{"formula": "Sr3WO6 (strontium tungsten oxide)", "sg": "R-3", "xc": "HSE06", "calculated minimum vertical gap between the valence and conduction bands [eV]": 4.78}
{"formula": "Er2HfS5", "sg": "Pnma", "xc": "HSE06", "remark": "4f levels left out", "calculated minimum vertical gap between the valence and conduction bands [eV]": 2.08}
{"formula": "Sr3Ga2O6 (strontium gallium oxide)", "sg": "R-3c", "xc": "HSEsol", "calculated minimum vertical gap between the valence and conduction bands [eV]": 4.57, "ρ [g/cc]": 4.79, "E_hull (compound itself excluded from the hull) [meV/atom]": 22}
{"formula": "ordered Sn0.75Ge0.25Te", "sg": "R3m", "xc": "HSE06", "calculated minimum vertical gap between the valence and conduction bands [eV]": 0.33}
{"formula": "O7SeTe2", "sg": "Pmn21", "xc": "HSE06", "calculated minimum vertical gap between the valence and conduction bands [eV]": 4.62, "calculated band gap with SOC [eV]": 4.42}
{"formula": "AgCsS3Te", "sg": "P213", "measured": "AgCsS3Te (β-KAgTeS3 type): band gap = 2.4 eV", "xc": "HSE06", "calculated minimum vertical gap between the valence and conduction bands [eV]": 3.13, "calculated band gap with SOC [eV]": 3.01}
{"formula": "Ag2MgSiO4", "sg": "Pc", "xc": "HSE06", "calculated minimum vertical gap between the valence and conduction bands [eV]": 2.59, "ρ [g/cc]": 5.23, "E_hull (compound itself excluded from the hull) [meV/atom]": 14}
{"formula": "AlB6O18ScSr6", "sg": "R-3", "xc": "HSE06", "calculated minimum vertical gap between the valence and conduction bands [eV]": 6.92, "calculated band gap with SOC [eV]": 6.89}
{"formula": "ordered MgSe0.5S0.5", "sg": "P-4m2", "xc": "HSE06", "calculated minimum vertical gap between the valence and conduction bands [eV]": 3.84}
{"formula": "orthorhombic Cl3KMg", "xc": "HSE06", "calculated minimum vertical gap between the valence and conduction bands [eV]": 6.27}
{"formula": "Cu2HgSnTe4 (copper mercury tin telluride)", "sg": "I-4", "xc": "HSE06", "calculated minimum vertical gap between the valence and conduction bands [eV]": 0.35, "calculated band gap with SOC [eV]": 0.10}
{"formula": "GeO3Zn ilmenite", "xc": "PBE0", "calculated minimum vertical gap between the valence and conduction bands [eV]": 5.36, "ρ [g/cc]": 6.26, "E_hull (compound itself excluded from the hull) [meV/atom]": 36}
{"formula": "Hg3BeSe4 (mercury beryllium selenide)", "sg": "I-42m", "xc": "HSE06", "calculated minimum vertical gap between the valence and conduction bands [eV]": 0.76, "calculated band gap with SOC [eV]": 0.63}
{"formula": "La6WO12 (lanthanum tungsten oxide)", "sg": "R-3", "xc": "HSE06", "calculated minimum vertical gap between the valence and conduction bands [eV]": 4.60, "calculated band gap with SOC [eV]": 4.46}
{"formula": "GdTaO4", "sg": "P2/c", "xc": "HSE06", "calculated minimum vertical gap between the valence and conduction bands [eV]": 6.09, "ρ [g/cc]": 8.79, "E_hull (compound itself excluded from the hull) [meV/atom]": -59}
{"formula": "BaCl3H", "sg": "P21/m", "xc": "HSE06", "calculated minimum vertical gap between the valence and conduction bands [eV]": 7.01}
{"formula": "AgCdCuSiTe4", "sg": "I-4", "xc": "HSE06", "calculated minimum vertical gap between the valence and conduction bands [eV]": 1.16}
{"formula": "Li4Sn3S8 (lithium tin sulfide)", "sg": "R-3m", "xc": "HSE06", "calculated minimum vertical gap between the valence and conduction bands [eV]": 1.98, "calculated band gap with SOC [eV]": 1.91}
{"formula": "AgCuHgS4Si", "sg": "Pc", "case": "no spin", "xc": "r2SCAN+rVV10", "calculated minimum vertical gap between the valence and conduction bands [eV]": 0.78}
{"formula": "CoF3H", "sg": "P21/c", "xc": "HSE06", "calculated minimum vertical gap between the valence and conduction bands [eV]": 5.17}
{"formula": "Cd3BeTe4", "sg": "I-42m", "xc": "HSE06", "calculated minimum vertical gap between the valence and conduction bands [eV]": 2.04}
{"formula": "SrZrO3", "sg": "R3m", "xc": "HSE06", "calculated minimum vertical gap between the valence and conduction bands [eV]": 5.41}
{"formula": "β-C2O4Rb2", "xc": "HSE06", "calculated minimum vertical gap between the valence and conduction bands [eV]": 4.66, "calculated band gap with SOC [eV]": 4.66}
{"formula": "CaMgS2 (calcium magnesium sulfide)", "sg": "P3m1", "xc": "HSE06", "calculated minimum vertical gap between the valence and conduction bands [eV]": 3.76}
{"formula": "Cu2HgS2SnTe2", "sg": "Fmm2", "xc": "HSE06", "calculated minimum vertical gap between the valence and conduction bands [eV]": 0.29, "calculated band gap with SOC [eV]": 0.21}
{"formula": "ReTe2 (rhenium telluride)", "sg": "P-1", "xc": "HSE06", "calculated minimum vertical gap between the valence and conduction bands [eV]": 1.26, "calculated band gap with SOC [eV]": 0.82}
{"formula": "Ho3CoO6 (holmium cobalt oxide)", "sg": "Cmc21", "xc": "HSE06", "remark": "4f levels left out", "calculated minimum vertical gap between the valence and conduction bands [eV]": 3.29}
{"formula": "Au2GeHgSTe3", "sg": "Cm", "xc": "HSE06", "calculated minimum vertical gap between the valence and conduction bands [eV]": 0.59, "calculated band gap with SOC [eV]": 0.47}
{"formula": "CdGa4Sb4Te", "sg": "R3m", "measured": "CdGa4Sb4Te (alloy, F-43m): band gap = 0.8 eV (300 K, handbook value)", "xc": "HSE06+D3", "calculated minimum vertical gap between the valence and conduction bands [eV]": 0.94, "calculated band gap with SOC [eV]": 0.69, "ρ [g/cc]": 5.82, "E_hull (compound itself excluded from the hull) [meV/atom]": 22}
{"formula": "monoclinic Ga2S3", "sg": "Cc", "measured": "band gap = 3.05 eV (monoclinic, single crystal, 300 K, thermoreflectance), band gap = 2.8 eV", "xc": "HSE06", "calculated minimum vertical gap between the valence and conduction bands [eV]": 2.98, "calculated band gap with SOC [eV]": 2.98}
{"formula": "Br2F2Sn", "sg": "C2/c", "xc": "HSE06", "calculated minimum vertical gap between the valence and conduction bands [eV]": 3.43, "calculated band gap with SOC [eV]": 3.18}
{"formula": "CsY3Cu2Te6 (cesium yttrium copper telluride)", "sg": "C2/m", "xc": "HSE06", "calculated minimum vertical gap between the valence and conduction bands [eV]": 1.25, "calculated band gap with SOC [eV]": 0.80}